DFT results

Measurements on PbS (Fm-3m) find a shear modulus of 33 GPa (cubic, polycrystal, 293 K), a Young's modulus of 83.3 GPa (galena, isotropic mean value for mineral), a C11 of 127 GPa (rock salt, 300 K), a C12 of 28.9 GPa (galena, 298 K), a C44 of 23 GPa (300 K) and a Poisson's ratio of 0.267 (treated as isotropic solid). When rock-salt PbS is calculated with PET-OMat-S (machine-learned potential), the Hill shear modulus is 26.30 GPa, the Hill-averaged Young's modulus is 66.95 GPa, the C11 is 121.0 GPa, the C12 is 13.17 GPa, the C44 is 15.54 GPa and the ν_VRH is 0.273. We ran PBEsol on STe₂Zn₃ in P3m1 and found that its Hill shear modulus is 25.44 GPa, its Hill-averaged Young's modulus is 66.36 GPa, its C11 is 91.15 GPa and its C12 is 41.01 GPa. We ran PET-OMat-S (machine-learned potential) on AgLiSe in P2₁ and found that its Hill shear modulus is 7.79 GPa, its Hill-averaged Young's modulus is 21.73 GPa, its ν_VRH is 0.395, its polycrystalline P-wave velocity is 2.837 km s⁻¹, its polycrystalline transverse sound velocity is 1.181 km s⁻¹ and its Debye temperature from elastic wave velocities is 148.5 K. When GeI₂LaY in R3m is calculated with LDA, the Hill shear modulus is 16.20 GPa, the Hill-averaged Young's modulus is 40.63 GPa, the C11 is 69.57 GPa, the C12 is 19.70 GPa and the C13 is 12.70 GPa. When ordered NaBr₀.₇₅Cl₀.₂₅ in Pm-3m is calculated with PBEsol+D3(BJ), the Hill shear modulus is 15.18 GPa, the Hill-averaged Young's modulus is 38.29 GPa, the ΔH_mix relative to NaCl (Fm-3m) and NaBr (Fm-3m) is 9.047 meV atom⁻¹, the ν_VRH is 0.261, the polycrystalline P-wave velocity is 3.825 km s⁻¹ and the polycrystalline transverse sound velocity is 2.175 km s⁻¹. When FeMnO₈S₂ in C2/m is calculated with MACE-MPA-0 (machine-learned potential), the Hill shear modulus is 28.96 GPa, the Hill-averaged Young's modulus is 74.34 GPa, the frequency of the highest optical mode at Γ in the computed cell is 1136 cm-1, the ΔH_mix relative to MnSO₄ (Cmcm) and FeSO₄ (Cmcm) is 3.942 meV atom⁻¹, the ν_VRH is 0.283 and the polycrystalline P-wave velocity is 5.404 km s⁻¹. When ordered CdS₀.₄Se₀.₄Te₀.₂ in I-4m2 is calculated with SevenNet-0 (machine-learned potential), the Hill shear modulus is 12.54 GPa, the Hill-averaged Young's modulus is 34.32 GPa, the C11 is 63.03 GPa, the C12 is 27.84 GPa, the C13 is 38.52 GPa and the C33 is 55.98 GPa. When SeS3 in Im-3m is calculated with PET-OMat-S (machine-learned potential), the Hill shear modulus is 19.68 GPa, the Hill-averaged Young's modulus is 54.35 GPa, the ν_VRH is 0.381, the polycrystalline P-wave velocity is 5.122 km s⁻¹, the polycrystalline transverse sound velocity is 2.249 km s⁻¹ and the Debye temperature from elastic wave velocities is 284.9 K.